At the PBE level, SrAu3Si [I4mm] (no spin) shows a crystal density of 10.72 g/cm³, a cohesive energy E_c of 3.62 eV/atom and a density of states at the Fermi energy of 0.392 per eV per atom. At the PBE level, orthorhombic Rb5Ag2F8 [Immm, #71] shows a mean atomic volume of 23.0 Å³/atom. According to HSE06, monoclinic CsAuAs2 [C2/m, #12] has a calculated smallest valence-to-conduction band separation at the same k-point of 1.34 eV. At the r2SCAN level, cubic Cu6CrO8Br [Fm-3m, #225] shows a calculated E_gap of 0.00 eV. According to r²SCAN+U+rVV10, ZnFeOCl3 [P21] has a total magnetic moment per atom of 0.00 μB per atom. According to r2SCAN, hexagonal ScBeGa [P63/mmc, #194] has a modulus of elasticity in shear of 86.7 GPa and a Young's modulus (Y) of 200 GPa. According to spin-polarised G₀W₀@r²SCAN, triclinic MnNbO3 [P-1, #2] (start: r²SCAN) has a r²SCAN-based G₀W₀ offset of the lowest unoccupied d level above the conduction band edge of 0.00 eV. According to r2SCAN, monoclinic K2PdTeO5 [P21/m, #11] has a modulus of elasticity in shear of 37 GPa and a Young's modulus (Y) of 97 GPa. According to PBEsol+DMFT at 600 K, paramagnetic, wolframite-type NiMoO4 [P2/c, #13] has a maximum root-mean-square z component of the instantaneous local moment in DMFT of 1.88 μ_B, a largest PM-state long-lived site magnetic moment along one axis calculated with DMFT of 1.8 μ_B and a DMFT band gap in the paramagnetic phase of 2.4 eV. When it is measured, the band gap is 1.7 eV (polycrystal, 295 K, optical reflectance edge). At the HSE06 level, K2MgCl4 [I4/mmm] shows a calculated E_gap of 6.38 eV. At the HSEsol level, double perovskite Cs2InSbBr6 shows a calculated E_gap of 0.34 eV. According to r²SCAN+rVV10, orthorhombic CsPdCl3 [Ibam, #72] has a modulus of elasticity in shear of 7 GPa and a Young's modulus (Y) of 18 GPa.